Calculated properties

crystal & symmetry & system & theory & calculated band gap [eV] & expt. \\
\hline
KZnSb & P$\bar{6}$m2, #187 & +1.5% biaxial strain parallel to (0001) & PBEsol+D3 & 0.34 & - \\
NaCl-type cesium iodide & - & - & HSE06@PBE & 4.94 & CsI (B2 (CsCl type), Pm-3m): band gap = 6.4 eV (at zero pressure) \\
beta-LiAg & Pm$\bar{3}$m, #221 & +1% biaxial strain parallel to (110) & PBEsol & 0.00 & - \\
AlBNP & P3m1 & - & rSCAN & 1.56 & - \\
O3-NaRhO2 & R-3m & -4.5% biaxial strain in the (0001) plane & MS2 & 2.16 & unstrained NaRhO2 (R-3m): band gap = 1.8 eV (298 K, UV-vis diffuse reflectance) \\
zincblende cadmium sulfide & F$\bar{4}$3m, #216 & +2.4% biaxial strain parallel to (001) & HSE06 & 1.71 & unstrained CdS (sphalerite, F-43m): band gap = 2.42 eV (298 K) \\
distrontium cuprate (Sr$_2$CuO$_3$) & Immm, #71 & - & PBE & 0.00 & band gap = 1.5 eV (single-chain cuprate) \\
beta-silver iodide & P6$_3$mc, #186 & under 4 GPa pressure & PBE0 & 2.71 & AgI (wurtzite, P63mc) at ambient pressure: band gap = 2.8 eV (300 K) \\